Simulation summary

Formula & Space group & System & Functional & Remark & ΔH$_f$ [eV atom⁻¹] & expt. \\
\hline
lithium scandium oxide & P4$_1$2$_1$2 & - & MACE-MPA-0 (machine-learned potential) & - & -2.97 & - \\
SnGeO$_4$ & I4$_1$md & - & vdW-DF-cx & doubtful: it includes the strain energy of another functional's geometry & -1.80 & - \\
orthorhombic magnesium germanium nitride & - & - & MACE-MPA-0+D3(BJ) (machine-learned potential) & - & -0.75 & - \\
ZrTi$_2$N$_3$ & I4/mmm & - & LDA & doubtful: it includes the strain energy of another functional's geometry & -2.19 & - \\
NbSSe & P63mc & - & r2SCAN & doubtful: it includes the strain energy of another functional's geometry & -1.09 & - \\
Zn$_3$SeTe$_2$ & P3m1 & - & PBEsol+D3 & - & -0.28 & - \\
AgCuNiSn & Pmn21 & - & SevenNet-l3i5 (machine-learned potential) & - & -0.02 & - \\
Mg4TeSSe2 & #121 & - & PBE+D3(BJ) & - & -1.18 & - \\
ScInAlGaO$_6$ & R3 & - & WC & - & -2.52 & - \\
NbW$_3$Se$_8$ & Pmm2 & - & rSCAN & doubtful: it includes the strain energy of another functional's geometry & -0.71 & - \\
Ga$_2$B$_3$N$_2$P$_3$ & Cm & - & MACE-MPA-0 (machine-learned potential) & - & -0.18 & - \\
GaBP$_2$ & P3m1 & - & PBEsol & - & -0.15 & - \\
KCdSb & P4/nmm & - & PBE & doubtful: it includes the strain energy of another functional's geometry & -0.40 & - \\
TaNbC$_2$ & P4/mmm & - & PBEsol & - & -0.66 & - \\
LiAgBi2O6 & R3 & - & r2SCAN & - & -0.97 & - \\
demicheleite-(Cl) (bismuth sulfide chloride) & Pnma & - & LAK & doubtful: it includes the strain energy of another functional's geometry & -0.82 & formation enthalpy -207.5 kJ/mol (powder, 298 K, decomposition pressure measurements) \\
HfZrAl$_6$ & I4mm & - & PET-OMat-S (machine-learned potential) & - & -0.43 & - \\
BiSbSe$_3$ & Cc & - & PET-OMat-S+D3(BJ) (machine-learned potential) & - & -0.25 & - \\
CsTlMg$_2$Cl$_6$ & P$\bar{6}$m2 & - & PBEsol & - & -1.79 & - \\
nickel monosilicide & Pmmn & - & r2SCAN & doubtful: it includes the strain energy of another functional's geometry & -0.42 & NiSi (Pnma): formation enthalpy -85.3 kJ/mol (298 K) \\
ReSTe & F$\bar{4}$3m & - & r2SCAN & doubtful: it includes the strain energy of another functional's geometry & -0.44 & - \\
Na$_2$BaMgPNO$_8$ & P3 & - & PBE+D3 & doubtful: it includes the strain energy of another functional's geometry & -2.08 & - \\
SbTaSe$_4$ & Cm & - & PET-OMat-S (machine-learned potential) & doubtful: it includes the strain energy of another functional's geometry & -0.35 & - \\
CoNi4Al5 & Cmmm & - & BLYP & doubtful: it includes the strain energy of another functional's geometry & -0.61 & - \\
Mg6SeTe5 & P-3m1 & - & PET-MAD-S 1.6+D3(BJ) (machine-learned potential) & - & -1.08 & - \\
SnPt$_2$S$_2$Te$_2$Se$_2$ & - & 2D sheet & LAK & - & -0.37 & - \\
Sn4TeS5Se2 & - & sheet & PET-OMAD-S (machine-learned potential) & - & -0.35 & - \\
Sn$_3$S$_2$Se$_4$ & Cm & - & PBE+D3(BJ) & - & -0.41 & - \\
B$_2$NAs & C2/m & - & PBE & - & -0.07 & - \\
ilmenite-type LiAsO3 & R-3 & - & PBE & - & -1.58 & - \\
In$_5$P$_4$As & Imm2 & - & PBE & - & -0.24 & - \\
Mg$_2$Cd$_2$Zn$_2$S$_5$O & Cm & - & SevenNet-l3i5 (machine-learned potential) & - & -1.03 & - \\